crystal; symmetry; case; theory; remark; result; measured
rhombohedral GaCrB₂O₆; R3̄, rhombohedral; -; EV93; -; "calculated largest energy gap near the Fermi level 2.423 eV; calculated occupied-unoccupied gap 2.423 eV"; -
CsAg3Se2; C2/m; Mg substituting for Ag (next to 6 Ag and 3 Se), 1 in 18; r2SCAN meta-GGA; -; "calculated largest energy gap near the Fermi level 0.651 eV; calculated occupied-unoccupied gap 0.000 eV"; -
orthorhombic lanthanum lutetium aluminum oxide LaLuAl₂O₆; Imm2, orthorhombic; neutral V_La defect, calculated in a cell of 40 atoms; HSE06 hybrid DFT; -; "calculated largest energy gap near the Fermi level 4.545 eV; calculated occupied-unoccupied gap 0.266 eV; total magnetic moment per cell 3 Bohr magnetons; maximum local spin moment 0.686 Bohr magnetons"; -
Rb2PdH6; Fm-3m; neutral H vacancy, 36-atom cell; DD-PBE0; doubtful; calculated largest energy gap near the Fermi level 3.534 eV; -
tetragonal strontium titanate; -; Gd_Sr defect, substituted fraction x = 1/8; HSE06 hybrid DFT; -; "calculated largest energy gap near the Fermi level 3.488 eV; calculated occupied-unoccupied gap 0.000 eV"; undoped SrTiO3 (perovskite, I4/mcm): band gap 3.26 eV (single crystal, 3 K, optical absorption)
coesite (silica); -; -; r2SCAN meta-GGA; -; "calculated largest energy gap near the Fermi level 6.518 eV; calculated occupied-unoccupied gap 6.518 eV"; SiO2 (phase not stated): band gap 9.0 eV (300 K)
triclinic GaLuB₂O₅N; P1, triclinic; middle dopant pair; HISS; doubtful; calculated largest energy gap near the Fermi level 3.831 eV; -
monoclinic Ba₉Ge₄O; C2/m, monoclinic; -; HSE06 hybrid DFT; -; "calculated largest energy gap near the Fermi level 0.428 eV; calculated occupied-unoccupied gap 0.428 eV"; -
orthorhombic cobalt vanadium oxide CoVO₄; Cmcm, orthorhombic; -; r2SCANh; -; "calculated largest energy gap near the Fermi level 2.417 eV; calculated occupied-unoccupied gap 2.417 eV"; -
tetragonal potassium calcium cadmium antimonide K₂CaCdSb₂; P4̄m2, tetragonal; -; r2SCAN meta-GGA; -; "calculated largest energy gap near the Fermi level 1.119 eV; calculated occupied-unoccupied gap 1.119 eV"; -
orthorhombic Li₅NBr₂; Immm, orthorhombic; -; GW (G0W0 from r2SCAN); -; "calculated largest energy gap near the Fermi level 3.866 eV; calculated occupied-unoccupied gap 3.866 eV"; -
Mg2CdHgSe4; P1; Sb substituting for Hg, 1 in 4; r2SCAN meta-GGA; -; "calculated largest energy gap near the Fermi level 0.730 eV; calculated occupied-unoccupied gap 0.572 eV"; -
rhombohedral ordered Sn₀.₁₈₇₅Ge₀.₄₃₇₅Si₀.₃₇₅; R3m, rhombohedral; neutral Si_Ge defect (site 4 of 7), calculated in a cell of 48 atoms; LC-ωPBE; -; "calculated largest energy gap near the Fermi level 4.269 eV; calculated occupied-unoccupied gap 4.269 eV"; -
orthorhombic sodium indium oxide Na₅InO₄; Pmmn, orthorhombic; -; optB88-vdW; -; "calculated largest energy gap near the Fermi level 1.889 eV; calculated occupied-unoccupied gap 1.889 eV"; -
tetragonal ZnCdSSe; P4̄m2, tetragonal; Cu_Zn defect (next to 4 S), substituted fraction x = 1/8; HSE06 hybrid DFT; -; "calculated largest energy gap near the Fermi level 1.151 eV; calculated occupied-unoccupied gap 0.689 eV; total magnetic moment per cell 1 Bohr magnetons; maximum local spin moment 0.527 Bohr magnetons"; Cd0.5Zn0.5S0.5Se0.5 (wurtzite, P63mc): band gap 2.45 eV (film, 300 K, optical transmission)
monoclinic copper niobium oxide Cu₂Nb₈O₂₁; C2/m, monoclinic; -; DFT (PBEsol); -; "calculated largest energy gap near the Fermi level 0.971 eV; calculated occupied-unoccupied gap 0.971 eV"; band gap 1.65 eV (powder, UV-vis diffuse reflectance)
calcite-type iron borate; -; -; r2SCAN50; -; "calculated largest energy gap near the Fermi level 8.485 eV; calculated occupied-unoccupied gap 8.485 eV; maximum local spin moment 4.452 Bohr magnetons"; ordered moment 4.7 μB (for Fe, 77 K)
hexagonal PbMgSSe; P6̄m2, hexagonal; Te_S defect (next to 6 Mg), substituted fraction x = 1/8; r2SCAN meta-GGA; -; "calculated largest energy gap near the Fermi level 1.019 eV; calculated occupied-unoccupied gap 1.019 eV"; -
monoclinic Ga₃In₃N₂As₄; Cm, monoclinic; neutral V_As defect (site 3 of 3), calculated in a cell of 36 atoms; HSE06 hybrid DFT; -; "calculated largest energy gap near the Fermi level 0.436 eV; calculated occupied-unoccupied gap 0.000 eV"; -
CdZn7S6Se2; P3m1; -; DFT-LDA; -; "calculated largest energy gap near the Fermi level 1.432 eV; calculated occupied-unoccupied gap 1.432 eV"; -
monoclinic ZrHfSrBaO₆; P2₁, monoclinic; -; HSE06 hybrid DFT; -; "calculated largest energy gap near the Fermi level 5.289 eV; calculated occupied-unoccupied gap 5.289 eV"; -
trigonal rubidium thallium zinc antimonide RbTlZn₂Sb₂; P3̄m1, trigonal; neutral V_Rb defect, calculated in a cell of 24 atoms; HSE06 hybrid DFT; -; "calculated largest energy gap near the Fermi level 1.023 eV; calculated occupied-unoccupied gap 0.000 eV"; -
rutile germanium dioxide; P4₂/mnm, tetragonal; Ni_Ge defect, substituted fraction x = 1/16; HSE06 hybrid DFT; doubtful; calculated largest energy gap near the Fermi level 2.357 eV; undoped GeO2 (rutile, P42/mnm): band gap 4.68 eV
cubic HfAuAl intermetallic; F4̄3m, cubic; neutral Hfᵢ defect, calculated in a cell of 48 atoms; LC-ωPBE; doubtful: the k-mesh, or the interpolation on it, may be too coarse; "calculated largest energy gap near the Fermi level 2.954 eV; calculated occupied-unoccupied gap 2.954 eV"; -